Within PBEsol+D3(BJ), cubic double perovskite InAgCs2Br6 (under an applied pressure of 6 GPa) (remark: without LO-TO splitting) is found to have a top optical phonon of 249 cm⁻¹. Experiment gives unstrained GaSe0.5S0.5 (alloy, layered hexagonal, P63/mmc) a highest zone-centre phonon of 340 cm⁻¹ (Raman spectroscopy). Within PBE+D3(BJ), Ga2SeS in P63mc (-1% uniaxial deformation along [1-100]) (remark: without LO-TO splitting) is found to have a top optical phonon of 337 cm⁻¹. Within DFT (r2SCAN), V2CN in P4/mmm (remark: without LO-TO splitting) is found to have a top optical phonon of 610 cm⁻¹. Within SevenNet-l3i5 (machine-learned potential), RuNi7 in Im-3m (remark: without LO-TO splitting) is found to have a top optical phonon of 270 cm⁻¹. Within EAM (force field), CuCoTa2 in P4/mmm (remark: doubtful: it relaxed to a cell whose proportions differ from the given one's by over 8%; without LO-TO splitting) is found to have a top optical phonon of 250 cm⁻¹. Within MACE-MPA-0 (machine-learned potential), Ta4AlTe4Se4 in F-43m (remark: without LO-TO splitting) is found to have a top optical phonon of 292 cm⁻¹. CdLi3 in Fm-3m was studied in PW91 (remark: without LO-TO splitting), where its top optical phonon equals 340 cm⁻¹. Within PET-MAD-S 1.6 (machine-learned potential), Hg3Sn2Se4Te in I4mm (remark: without LO-TO splitting) is found to have a top optical phonon of 155 cm⁻¹. Within MACE-MPA-0 (machine-learned potential), a two-dimensional crystal of Sb2SeTe2 (+1% uniaxial strain along the shortest lattice vector, other dimensions fixed) (remark: without LO-TO splitting) is found to have a top optical phonon of 186 cm⁻¹. In the lab, unstrained ZrHfSi2O8 (alloy, I41/amd) shows a highest zone-centre phonon of 1014 cm⁻¹ (Raman spectroscopy). Within PET-OMAD-S (machine-learned potential), ZrHfSi2O8 in C222 (+1% [100] uniaxial strain, lateral dimensions fixed) (remark: without LO-TO splitting) is found to have a top optical phonon of 875 cm⁻¹. AlInPAs in Pmm2 was studied in DFT (r2SCAN) (remark: without LO-TO splitting), where its top optical phonon equals 399 cm⁻¹. zinc-blende FeN in F-43m (-1.2% (001) biaxial strain) was studied in PET-MAD-S 1.6 (machine-learned potential) (remark: without LO-TO splitting), where its top optical phonon equals 676 cm⁻¹. In the lab, unstrained SnO2 (rutile, P42/mnm) shows a highest zone-centre phonon of 777 cm⁻¹ (single crystal, B2g mode). anatase-type SnO2 (-3% [110] uniaxial strain, lateral dimensions fixed) was studied in DFT (PBEsol) (remark: without LO-TO splitting), where its top optical phonon equals 774 cm⁻¹. Within DFT (PBEsol), vacancy-ordered double perovskite TiRb2Cl6 (at the lattice parameters of K2TiCl6) (remark: without LO-TO splitting) is found to have a top optical phonon of 334 cm⁻¹. Al4PAs2Sb in R3m was studied in DFT (PBEsol) (remark: without LO-TO splitting), where its top optical phonon equals 421 cm⁻¹. CdSiBi2 in P3m1 was studied in DFT (LDA) (remark: without LO-TO splitting), where its top optical phonon equals 309 cm⁻¹. AlGa3P2As2 in Cm (+0.75% uniaxial deformation along [001]) was studied in DFT (PBE) (remark: without LO-TO splitting), where its top optical phonon equals 414 cm⁻¹. Within DFT (PBE), GeSiO4 in P-421m (remark: without LO-TO splitting) is found to have a top optical phonon of 847 cm⁻¹. Experimentally, unstrained ZnTe (zinc blende, F-43m) has a highest zone-centre phonon of 177 cm⁻¹ (single crystal, 300 K, off-resonance Raman). Within DFT (PBEsol), zinc-blende ZnTe (+1.5% (110) biaxial strain) (remark: without LO-TO splitting) is found to have a top optical phonon of 177 cm⁻¹. Within MACE-MPA-0 (machine-learned potential), WHfO5 in Pmn21 (remark: without LO-TO splitting) is found to have a top optical phonon of 859 cm⁻¹. Experimentally, Si (P63/mmc) has a highest zone-centre phonon of 516 cm⁻¹ (4-layer polytype, powder, Raman at room temperature). Within EDIP (force field), hexagonal diamond Si in P63/mmc (remark: without LO-TO splitting) is found to have a top optical phonon of 624 cm⁻¹. Experiment gives MoSi2 (I4/mmm) a highest zone-centre phonon of 440 cm⁻¹ (Raman scattering). α-MoSi2 in I4/mmm was studied in DFT (PBE) (remark: without LO-TO splitting), where its top optical phonon equals 425 cm⁻¹. Within MACE-MPA-0 (machine-learned potential), Sr2Rb5As3 in I4/mmm (remark: without LO-TO splitting) is found to have a top optical phonon of 125 cm⁻¹. In experiments on unstrained YNbO4 (M fergusonite (monoclinic), C2/c), the highest zone-centre phonon is 832 cm⁻¹ (Raman-active modes only, Raman spectroscopy). YNbO4 in P2/c (+1% biaxial strain in the (010) plane) was studied in DFT (PBEsol) (remark: without LO-TO splitting), where its top optical phonon equals 786 cm⁻¹.